We ran r2SCAN+D3(BJ) on Mo3ReS8 (space group Pmm2) (+1.6% biaxial strain in the (010) plane, other dimensions held) and found that its average nearest-neighbor distance is 2.397 Å, its minimum first-shell coordination distance d_min of Re is 2.366 Å and its largest Re–ligand distance in the first coordination shell is 2.400 Å.
We ran DFT (PBE) on NdFe3B4 (space group Pm) and found that its mean distance between the neodymium site and the 7 closest atoms is 2.658 Å.
When Hg4Se3S (space group P-43m) is calculated with PBEsol0, the computed band gap is 0.55 eV.
When SnGeSe2 (space group Pmc21) (-0.75% biaxial strain in the (001) plane) is calculated with DFT-LDA (remark: doubtful), the electron effective mass is 0.20 m₀.
As measured, TiO2 (I41/amd) has a hole mass of 0.8 m_e (anatase, 298 K). When anatase titania (space group I41/amd) is calculated with vdW-DF2, the direction-averaged hole mass mh (harmonic mean) is 1.521 m₀.
Experimentally, YNbO4 (monoclinic fergusonite, C2/c) at ambient pressure has a band gap of 4.55 eV (powder, UV-vis diffuse reflectance). When yttrium niobate (space group P-4m2) (at 12 GPa) is calculated with HSE06@PBE, the computed band gap is 3.73 eV.
We ran PBEsol+D3 on zinc silicon nitride (space group R3m) and found that its softest optical mode frequency at q = 0 (negative if unstable) is 148.8 cm⁻¹.
When HfTiMo2Si8 (space group Pm) (+1.6% biaxial strain in the (100) plane, other dimensions held) is calculated with r2SCAN meta-GGA, the average nearest-neighbor distance is 2.513 Å, the minimum first-shell coordination distance d_min of Ti is 2.607 Å and the largest Ti–ligand distance in the first coordination shell is 2.832 Å.
We ran PET-OMAD-S (machine-learned potential) on a sheet of TaS2 and found that its average in-plane Young's modulus of the sheet is 87.11 N/m.
When NASICON-type CaTi4P6O24 (+1.5% uniaxial strain along [0001]) is calculated with DFT (PBEsol) (remark: doubtful), the direction-averaged hole mass mh (harmonic mean) is 6.088 m₀.
When HfZrGe2O8 (space group C2/m) is calculated with AM05, the computed band gap is 1.31 eV.
We ran HSE06@PBE on ZrSi3O8 (space group C2) and found that its computed minimum direct band gap is 6.996 eV.
When Fe3Co (space group Cmmm) (-3% uniaxial strain along [010]) is calculated with MEAM (force field), the energy relative to the unstrained structure is 6.724 meV atom⁻¹ and the tension-positive uniaxial stress is -5.846 GPa.
We ran PET-MAD-S 1.6 (machine-learned potential) on TiZrGe (space group Cmcm) (+1.2% biaxial strain in the (001) plane) and found that its atomic volume is 18.7 Å³ per atom.
We ran DFT (PBE) on a sheet of WNbS4 and found that its WF is 5.90 eV.
We ran MACE-MPA-0 (machine-learned potential) on Ba3RhVO7 (space group I4mm) and found that its atomic volume is 14.8 Å³ per atom.